First-principles data

formula  symmetry  system  functional  result  observed
BiMgO$_6$Sb  P312  -  HSE  calculated band-gap energy 2.93 eV  -
Hf9N8Te8  Pm  -  r²SCAN  magnetization M 0.00 μ_B/atom  -
rock-salt BaTe  Fm-3m  -  r²SCAN+rVV10  shear modulus 19 GPa; Young's modulus 47 GPa  -
Be$_3$H$_4$Te$_5$Zn$_4$  P1  -  G0W0 from r²SCAN (with r²SCAN's spin-orbit coupling added)  calculated direct QP gap (G₀W₀+SOC) 2.93 eV; calculated direct QP gap minus fundamental QP gap (G_0W_0, SOC included) 0.00 eV  -
MoTeS  Pnnm  -  r²SCAN+rVV10  K$_0$ 47 GPa  -
BiCa$_{12}$NaSn$_4$Te$_{18}$  P4/mmm  -  r²SCAN  formation energy from the elements -1.39 eV per atom  -
GaNaS$_5$Zn$_3$  P2$_1$3  -  r²SCAN+rVV10  atomic volume 19.6 Å³/atom  -
Heusler Fe$_2$GaTi  -  double counting: fixed, kelvin: 600  r²SCAN+DMFT at 600 K with a fixed double counting  magnetic-ion contribution to the states at the poorer edge of the DMFT gap (0 if there is no gap or a wide band sets it) 0.00 %  -
TaPd3  P63/mmc  -  DFT-LDA  formation energy from the elements -0.51 eV per atom  TaPd3 (I4/mmm): formation enthalpy = -144.4 kJ/mol (direct synthesis calorimetry at 1473 K)
Lu2Mn2O7  Fd-3m  -  r²SCAN  K$_0$ 221 GPa  -
CaGa4O7  C2/c  -  HSE  calculated band-gap energy 4.48 eV  -
Ca$_2$HfO$_6$Zr  P2$_1$/c  -  HSE  calculated band-gap energy 5.88 eV  -
Ca4P2O  I4/mmm  (101) surface  r²SCAN+rVV10  surface energy per unit area 0.94 J m⁻²  -
PPtSc  P6$_3$mc  -  r²SCAN  atomic volume 16.9 Å³/atom  -
Cs$_2$Hg$_2$I$_4$Br$_2$·H$_2$O  Pc  (1 0 $\bar{2}$) facet  r²SCAN+rVV10  surface energy per unit area 0.23 J m⁻²  -
AlZr$_8$  I4/mmm  -  r²SCAN  shear modulus 39 GPa; Young's modulus 104 GPa  -